First-principles data

B3 AlP (under 8 GPa pressure) was studied in DFT (PBEsol), where its directionally averaged hole effective mass (harmonic mean) equals 0.358 m₀, its GH equals 44.42 GPa, its Hill Young's modulus EH equals 118.4 GPa, its single-crystal elastic constant C11 equals 156.0 GPa and its single-crystal elastic constant C12 equals 99.34 GPa.

Within DFT (PBEsol), zinc-blende InP (F-43m) is found to have a directionally averaged hole effective mass (harmonic mean) of 0.112 m₀, a GH of 32.37 GPa, a Hill Young's modulus EH of 83.61 GPa, a single-crystal elastic constant C11 of 94.82 GPa, a single-crystal elastic constant C12 of 52.75 GPa and a single-crystal elastic constant C44 of 43.23 GPa. In the lab, it shows a hole mass of 0.6 m_e (zincblende), a shear modulus of 34.3 GPa (isotropic average of measured elastic constants), a Young's modulus of 89 GPa, a C11 of 101.1 GPa (298 K), a C12 of 56.1 GPa and a C44 of 44.2 GPa (zinc blende, 300 K).

HfSiC2 (P3m1, trigonal) was studied in DFT (PBEsol), where its directionally averaged hole effective mass (harmonic mean) equals 0.916 m₀.

Within DFT (PBEsol), rock-salt MgSe (Fm-3m) is found to have a directionally averaged hole effective mass (harmonic mean) of 0.343 m₀, a GH of 44.56 GPa, a Hill Young's modulus EH of 109.0 GPa, a single-crystal elastic constant C11 of 127.9 GPa and a single-crystal elastic constant C12 of 34.34 GPa.

Within PBE+D3, AgNO3 (R-3c, rhombohedral) (in the NaNO3 lattice) is found to have a directionally averaged hole effective mass (harmonic mean) of 2.234 m₀.

Within DFT (LDA), GeC (R-3m, rhombohedral) is found to have a directionally averaged hole effective mass (harmonic mean) of 0.312 m₀.

Within DFT (LDA), LiNCO (R3m, rhombohedral) (remark: doubtful) is found to have a directionally averaged hole effective mass (harmonic mean) of 1.868 m₀.

Within DFT (LDA), zinc-blende CdTe is found to have a directionally averaged hole effective mass (harmonic mean) of 0.124 m₀. When it is measured, the hole mass is 0.75 m_e (zincblende).

perovskite KTaO3 (under 20 GPa pressure) was studied in DFT (LDA) (remark: doubtful), where its directionally averaged hole effective mass (harmonic mean) equals 1.315 m₀.

Within DFT (PBE), cristobalite-like GeSe2 (I-42d) is found to have a directionally averaged hole effective mass (harmonic mean) of 0.486 m₀.

Within WC, cubic ZnTe (biaxially strained by -1% in the (001) plane) is found to have a directionally averaged hole effective mass (harmonic mean) of 0.181 m₀. Experiment gives unstrained ZnTe (zincblende, F-43m) a hole mass of 0.68 m_e (300 K).

hexagonal Na3Sb (P6_3/mmc, hexagonal) was studied in DFT (LDA), where its directionally averaged hole effective mass (harmonic mean) equals 0.204 m₀.

B2PN (Cm, monoclinic) was studied in GFN1-xTB (tight binding), where its directionally averaged hole effective mass (harmonic mean) equals 0.714 m₀, its GH equals 179.4 GPa, its Hill Young's modulus EH equals 427.6 GPa, its Γ-point frequency of the computational cell's topmost phonon branch equals 942.6 cm^-1, its ΔH_mix relative to BN (P63mc) and BP (P63mc) equals 473.1 meV per atom and its Poisson's ratio νH in the Hill approximation equals 0.192.

Within DFT (PBEsol), CaCS3 (R-3c, rhombohedral) is found to have a directionally averaged hole effective mass (harmonic mean) of 1.181 m₀, a GH of 11.89 GPa, a Hill Young's modulus EH of 32.38 GPa, a single-crystal elastic constant C11 of 68.93 GPa and a single-crystal elastic constant C12 of 37.63 GPa.

rock-salt NaCl (under 8 GPa pressure) was studied in revPBE, where its directionally averaged hole effective mass (harmonic mean) equals 1.109 m₀.

Al3AsSb2 (P3m1, trigonal) (uniaxial [0001] strain of +1.5%) was studied in DFT (PBEsol), where its directionally averaged hole effective mass (harmonic mean) equals 0.174 m₀, its strain energy Es equals 1.842 meV per atom and its axial stress under uniaxial loading (tensile positive) equals 1.485 GPa.

Within WC, ceria (CeO2) (Fm-3m, cubic) (+1.5% equibiaxial strain in (001), other strain components zero) (remark: doubtful) is found to have a directionally averaged hole effective mass (harmonic mean) of 1.437 m₀.

Within DFT (r2SCAN), CaCd2P2 (P-3m1, trigonal) is found to have a directionally averaged hole effective mass (harmonic mean) of 0.217 m₀.

zinc-blende GaAs (F-43m, cubic) was studied in DFT (PBEsol), where its directionally averaged hole effective mass (harmonic mean) equals 0.060 m₀. As measured, it has a hole mass of 0.5 m_e (298 K).

BaSrCl4 (P4/mmm, tetragonal) was studied in r²SCAN+D3(BJ), where its directionally averaged hole effective mass (harmonic mean) equals 1.106 m₀.

Within DFT (PBEsol), BaFBr (P4/nmm, tetragonal) (in the BaFCl lattice) is found to have a directionally averaged hole effective mass (harmonic mean) of 0.994 m₀.

wurtzite AlSb was studied in DFT (PBE), where its directionally averaged hole effective mass (harmonic mean) equals 0.195 m₀. As measured, AlSb (F-43m) has a hole mass of 0.4 m_e (mean value).

Within DFT (PBE), Ga2AlAs3 (I-4m2) (+2.25% uniaxial strain along [100]) is found to have a directionally averaged hole effective mass (harmonic mean) of 0.124 m₀.

Ca3NSb (Pm-3m, cubic) was studied in DFT (PBEsol), where its directionally averaged hole effective mass (harmonic mean) equals 0.139 m₀, its GH equals 53.06 GPa, its Hill Young's modulus EH equals 124.0 GPa, its single-crystal elastic constant C11 equals 134.7 GPa and its single-crystal elastic constant C12 equals 26.11 GPa.

Within PBEsol+D3(BJ), wurtzite ZnS is found to have a directionally averaged hole effective mass (harmonic mean) of 0.432 m₀. As measured, it has a hole mass of 0.49 m_e (in the basal plane, top).

Within DFT (PBEsol), ScTaO4 (I-4m2, tetragonal) is found to have a directionally averaged hole effective mass (harmonic mean) of 1.758 m₀, a GH of 55.65 GPa, a Hill Young's modulus EH of 151.1 GPa, a single-crystal elastic constant C11 of 399.3 GPa and a single-crystal elastic constant C12 of 102.1 GPa.

Within DFT (PBEsol), Cu3AlGa2O6 (C2/m, monoclinic) (remark: doubtful) is found to have a directionally averaged hole effective mass (harmonic mean) of 1.673 m₀.

Cs2AgBiCl6 double perovskite (Fm-3m, cubic) was studied in DFT (r2SCAN), where its directionally averaged hole effective mass (harmonic mean) equals 0.437 m₀.

NaTlO2 (R-3m, rhombohedral) (under 4.5 GPa pressure) was studied in MS2, where its directionally averaged hole effective mass (harmonic mean) equals 1.060 m₀.

Within DFT (LDA), NaSbF6 (Fm-3m, cubic) (under 1.5 GPa pressure) (remark: doubtful) is found to have a directionally averaged hole effective mass (harmonic mean) of 3.860 m₀.

Al3P2Sb (I-4m2, tetragonal) (biaxially strained by +1.6% in the (001) plane) was studied in RPBE, where its directionally averaged hole effective mass (harmonic mean) equals 0.286 m₀.

PbCl2 (Fm-3m) (on the lattice of BaCl2) was studied in optB88-vdW (remark: doubtful), where its directionally averaged hole effective mass (harmonic mean) equals 1.753 m₀.